RuCoPtSi6 (I4mm) was studied in DFT (PBEsol), where its ρ equals 6.736 g/cm^3, its mean nearest-neighbor separation equals 2.364 Å, its unit-cell edge length a equals 3.830 Å, its lattice parameter c equals 17.60 Å and its average of the 8 shortest interatomic distances from the Pt site equals 2.494 Å.
Within PBE+D3(BJ), 4H-gallium selenide ((0001) biaxial strain, ε = +1.2%) is found to have a computed electronic band gap of 0.6 eV. When GaSe (P63mc) is measured, the band gap is 2.3 eV (film, 3 layers, 77 K, scanning tunnelling spectroscopy).
Within PET-OMAD-S (machine-learned potential), CN4TaW4 (P-6m2) ((0001) biaxial strain, ε = +3%) is found to have a strain energy of 32.20 meV per atom and a mean in-plane normal stress in the tension-positive convention of 16.43 GPa.
Within r2SCAN meta-GGA, wurtzite BeTe (P63mc) is found to have a volume of 23 Å³ per atom.
Within GW (G0W0 from PBE), Ge3Si5 (P-43m) is found to have a computed electronic band gap of 0.9 eV.
Al4Ba (I4/mmm) ((001) biaxial strain, ε = +1.5%) was studied in DFT (PBEsol), where its computed electronic band gap equals 0.0 eV.
AlCu2GaS4 (I-4) was studied in DFT (PBE), where its m_e* equals 0.17 m0.
Within r2SCAN meta-GGA, wurtzite GaAs (P63mc) (remark: without LO-TO splitting) is found to have a highest Γ-point phonon frequency of 271 cm⁻¹. In experiments on GaAs (P63mc), the highest zone-centre phonon is 267 cm⁻¹ (nanostructure, Raman scattering at room temperature).
CoFeNiPt (Pmm2) (ε_[010] = +1.6%, uniaxial) was studied in DFT (PBEsol), where its electronic density of states near the Fermi level (within about 0.2 eV) equals 1.022 states/eV per atom, its Fermi velocity averaged over the Fermi surface equals 2.764 10⁵ m/s, its spin polarisation in the vicinity of the Fermi level equals -61.06 %, its largest on-site spin moment equals 2.753 μB, its strain energy equals 1.081 meV per atom and its uniaxial stress σ (positive in tension) equals 2.067 GPa.
Within PBE+D3(BJ), MoS4W (P-3m1) ((0001) biaxial strain, ε = +1%) is found to have a strain energy of 2.889 meV per atom and a mean in-plane normal stress in the tension-positive convention of 2.835 GPa.
Lu8O8STe3 (P4/mmm) was studied in MACE-MPA-0 (machine-learned potential) (remark: without LO-TO splitting), where its highest Γ-point phonon frequency equals 502 cm⁻¹.
MnFeNi6 (P4/mmm) (+0.5% biaxial strain in the (100) plane) was studied in DFT (PBE), where its volume equals 11 Å³ per atom.